Computed values

triclinic FeTi16Sn3O40 (space group P1) / DFT-r2SCAN / mean atomic volume: 11 Å³/atom
rhombohedral SbAs7Te8Se4 (space group R3m), spin-unpolarized / HSE06+D3 / mean atomic volume: 25 Å³/atom
chalcopyrite MgGeAs2 / DFT-HSE06 / mean atomic volume: 25 Å³/atom
orthorhombic NbRh (space group Pmma) / DFT-r2SCAN / mean atomic volume: 16 Å³/atom; vs observed: NbRh (P4/mmm): volume 15.38 Å³/atom (diffraction)
monoclinic In7V8SbO28 (space group C2) / r2SCAN+U / mean atomic volume: 14 Å³/atom
rhombohedral Ti3Co4Ga (space group R-3m) / DFT-r2SCAN / mean atomic volume: 13 Å³/atom
La2Pt3Si (space group Pmc21) / DFT-r2SCAN / mean atomic volume: 21 Å³/atom
monoclinic RuAsTe (space group P21/c) / DFT-r2SCAN / mean atomic volume: 20 Å³/atom